wurtzite GaN alloyed with Ca and Nb at 16.7% and 8.33% of the cation sites, respectively, stress-free, Ga₃₆Ca₈Nb₄N₄₈ SQS supercell, one configuration by r2SCAN+rVV10 (remark: not checked against measurements) -> a-axis length 3.302 Å, c 5.275 Å
Heusler Ni2HfAl (Fm-3m) by DFT (PBEsol) -> unit cell dimension a 6.0226 Å [observed: a = 6.081 Å (Cu2MnAl type)]
TiO₂ anatase, (112) film coherently strained by +0.5% in plane, C2/c, crystal frame of undistorted anatase with a ≤ b by DFT (PBEsol) (remark: not checked against measurements) -> unit-cell dimension a 3.772 Å, lattice parameter b 3.772 Å, lattice constant c 9.581 Å, cell volume per formula unit 34.08 Å^3, max. cell-angle deviation from 90° 0.5 deg
La-doped rutile TiO₂ with 2 La replacing Ti and 1 O vacancy per 8 formula units, minimum-energy arrangement among those tried, (001) film, biaxial in-plane strain = 0%, P1, ideal rutile coordinate system with a ≤ b by r2SCAN+rVV10 (remark: not checked against measurements; the rutile cell is partly reconstructed) -> unit-cell dimension a 5.003 Å, lattice parameter b 5.064 Å, lattice constant c 3.116 Å, cell volume per formula unit 38.43 Å^3, max. cell-angle deviation from 90° 11.9 deg
wurtzite GaN alloyed with Sc at 33.3% of the cation sites, (0001) film, equibiaxial strain -3%, one SQS realization, cell contents Ga₃₂Sc₁₆N₄₈ by DFT-LDA (remark: not checked against measurements) -> a-axis length 3.172 Å, c 5.301 Å
zinc blende AlN with Yb on 25% of the cation sites, stress-free, one quasi-random Al36Yb12N48 cell by DFT-LDA (remark: not checked against measurements) -> a-axis length 4.524 Å
FeB-type HfSi (Pnma) by RPBE -> unit cell dimension a 6.946 Å, lattice parameter b 3.8166 Å, lattice constant c 5.2799 Å [observed: a = 6.889, b = 3.772, c = 5.223 Å (diffraction, on the paper's own axes)]
wurtzite ZnS alloyed with Mg at 8.33% of the cation sites, stress-free, Zn₄₄Mg₄S₄₈ SQS supercell, one configuration by DFT (PBEsol) (remark: not checked against measurements) -> a-axis length 3.801 Å, c 6.231 Å
Sc2Au2Sn (P4/mbm) by r2SCAN meta-GGA -> unit cell dimension a 7.605 Å, lattice constant c 3.518 Å
zincblende Zn₀.₆₇Mg₀.₃₃O with 4.17% Y and 2.08% charge-compensating vacancies on the cation sublattice, stress-free, Zn₂₉Mg₁₆Y₂O₄₈ SQS supercell, one configuration by DFT (PBEsol) (remark: not checked against measurements) -> a-axis length 4.572 Å
strontium-doped HfO₂ in the polar Pca2_1 phase, Sr on 3.12% of cation sites with compensating V_O on 1.56% of O sites, (111) film, equibiaxial strain -1%, one SQS realization, cell contents Hf₃₁SrO₆₃ by DFT-LDA (remark: not checked against measurements) -> a-axis length 5.171 Å, lattice constant b 4.965 Å, c 5.002 Å
perovskite SrTiO₃ with 1 In_Ti and 1 Ta_Ti substitutions in 4 formula units, lowest-energy config. found, stress = 0, SG P1, pseudocubic a ≤ b ≤ c by DFT (PBEsol) (remark: not checked against measurements) -> unit-cell dimension a 3.968 Å, lattice parameter b 3.978 Å, lattice constant c 3.982 Å, cell volume per formula unit 62.87 Å^3, average cation–anion–cation bond angle between linked octahedra 163.2 deg, max. cell-angle deviation from 90° 0.2 deg
AlN:Dy (8.33 cat%), layered hexagonal structure with the layers fixed flat, stress-free, Al₄₄Dy₄N₄₈ SQS supercell, one configuration by DFT-LDA (remark: not checked against measurements) -> a-axis length 3.335 Å, c 4.204 Å
HfN (Fm-3m) by r2SCAN meta-GGA -> unit cell dimension a 4.522 Å [observed: a = 4.525 Å]
a (111) superlattice of perovskite SrTiO3 and LaScO3, 1 and 1 cation planes in turn, stress-free, space group Pc, pseudocubic axes a ≤ b ≤ c by DFT-LDA (remark: not checked against measurements) -> unit-cell dimension a 3.916 Å, lattice parameter b 3.928 Å, lattice constant c 3.928 Å, cell volume per formula unit 60.42 Å^3, average cation–anion–cation bond angle between linked octahedra 156.7 deg, max. cell-angle deviation from 90° 0.3 deg
barium-doped HfO₂ in the polar Pca2_1 phase, Ba on 3.12% of cation sites with compensating V_O on 1.56% of O sites, stress-free, Hf₃₁BaO₆₃ SQS supercell, one configuration by HSE06 hybrid DFT (remark: not checked against measurements) -> a-axis length 5.267 Å, lattice constant b 5.039 Å, c 5.090 Å
Ge-alloyed CaTiO₃ perovskite with 1 Ge on the Ti sublattice per 8 formula units, P1̄, cell relaxed at zero pressure, pseudocubic frame with a ≤ b ≤ c by r2SCAN+rVV10 (remark: not checked against measurements) -> unit-cell dimension a 3.792 Å, lattice parameter b 3.801 Å, lattice constant c 3.802 Å, cell volume per formula unit 54.79 Å^3, average cation–anion–cation bond angle between linked octahedra 154.9 deg, max. cell-angle deviation from 90° 0.8 deg
oxygen-doped wurtzite Al₀.₇₅Sc₀.₂₅N (6.25% of the anion sites) with 2.08% compensating cation vacancies, (0001) film, equibiaxial strain -3%, one SQS realization, cell contents Al₃₅Sc₁₂N₄₅O₃ by DFT (PBEsol) (remark: not checked against measurements) -> a-axis length 3.131 Å, c 5.138 Å
zinc-blende-type Al₀.₆₇Sc₀.₃₃N alloyed with B at a cation fraction of 12.5%, stress-free, Al₂₆Sc₁₆B₆N₄₈ SQS supercell, one configuration by DFT-LDA (remark: not checked against measurements) -> a-axis length 4.422 Å
layered hexagonal AlN alloyed with Zn and Si (12.5% and 12.5% of the cation sublattice, respectively), flat layers imposed, stress-free, Al₃₆Zn₆Si₆N₄₈ SQS supercell, one configuration by DFT-LDA (remark: not checked against measurements) -> a-axis length 3.271 Å, c 4.149 Å
ZrO₂, polar orthorhombic phase (Pca21), (001) thin film under +3% biaxial strain by r2SCAN+rVV10 (remark: not checked against measurements) -> a-axis length 5.429 Å, lattice constant b 5.213 Å, c 5.002 Å
a (110) superlattice of perovskite SrTiO3 and BaTiO3, 3 and 1 cation planes in turn, stress-free, space group Pm, pseudocubic axes a ≤ b by DFT (PBEsol) (remark: not checked against measurements; its symmetry isn't settled) -> unit-cell dimension a 3.921 Å, lattice parameter b 3.921 Å, lattice constant c 3.911 Å, cell volume per formula unit 60.13 Å^3, average cation–anion–cation bond angle between linked octahedra 174.7 deg, max. cell-angle deviation from 90° 0.1 deg
zinc blende Al0.75Sc0.25N with La on 12.5% of the cation sites, stress-free, one quasi-random Al30Sc12La6N48 cell by r2SCAN+rVV10 (remark: not checked against measurements) -> a-axis length 4.627 Å
LuNiC2 (Amm2) by RPBE (remark: the lattice has imaginary phonons at 295 K in one or more functionals) -> unit cell dimension a 3.5184 Å, lattice parameter b 4.5185 Å, lattice constant c 6.0037 Å [observed: a = 3.45, b = 4.479, c = 5.986 Å (295 K, powder X-ray diffraction, on the paper's own axes)]
wurtzite AlN alloyed with Ca and Zr at 16.7% and 16.7% of the cation sites, respectively, (0001) film, equibiaxial strain +3%, one SQS realization, cell contents Al₃₂Ca₈Zr₈N₄₈ by r2SCAN meta-GGA (remark: not checked against measurements) -> a-axis length 3.409 Å, c 4.995 Å
RP Sr₂TiO₄, (001) film clamped to the lattice of SrMoO3, space group Fmm2, the ideal Ruddlesden-Popper cell's axes a ≤ b by DFT-LDA (remark: not checked against measurements; its symmetry isn't settled) -> unit-cell dimension a 3.919 Å, lattice parameter b 3.919 Å, lattice constant c 12.205 Å, cell volume per formula unit 93.73 Å^3, average cation–anion–cation bond angle between linked octahedra 179.4 deg
Hf₀.₂₅Zr₀.₇₅O₂, polar orthorhombic Pca21 structure, O sublattice 4.69% vacant with no charge compensation, stress-free, Zr₂₄Hf₈O₆₁ SQS supercell, one configuration by HSE06 hybrid DFT (remark: not checked against measurements) -> a-axis length 5.257 Å, lattice constant b 5.055 Å, c 5.053 Å
Li-doped wurtzite ZnO with 8.33% cation substitution and compensating O vacancies on 4.17% of O sites, stress-free, Zn₄₄Li₄O₄₆ SQS supercell, one configuration by DFT-LDA (remark: not checked against measurements) -> a-axis length 3.190 Å, c 5.160 Å
Al₀.₇₅Sc₀.₂₅N:Ga (8.33 cat%), layered hexagonal structure with the layers fixed flat, film constrained in plane to the (0001) net of the wurtzite phase, equibiaxial strain -2%, alloy modeled by one Al₃₂Sc₁₂Ga₄N₄₈ SQS by r2SCAN meta-GGA (remark: not checked against measurements) -> a-axis length 3.162 Å, c 4.657 Å
Y-doped rutile TiO₂ with 2 Y replacing Ti and 1 O vacancy per 8 formula units, lowest arrangement found, (110) film clamped to the lattice of SnO2, space group Imm2, the ideal rutile cell's axes a ≤ b by r2SCAN+rVV10 (remark: not checked against measurements; for one orientation of the dopants) -> unit-cell dimension a 4.723 Å, lattice parameter b 4.723 Å, lattice constant c 3.207 Å, cell volume per formula unit 35.61 Å^3, max. cell-angle deviation from 90° 5.4 deg
cubic intermetallic LiIrIn₂ (Fm3̄m) by RPBE -> unit cell dimension a 6.594 Å [observed: a = 6.464 Å (diffraction)]
180° DW on (112̄0) in wurtzite-type Al₀.₈₃₃Sc₀.₀₈₃Y₀.₀₈₃N, a-plane (armchair) inversion domain boundary, one random occupation of 240 lattice sites by r2SCAN+rVV10 -> a-axis lattice constant of the single-domain state 3.203 Å, unit-cell edge c of a single domain 5.034 Å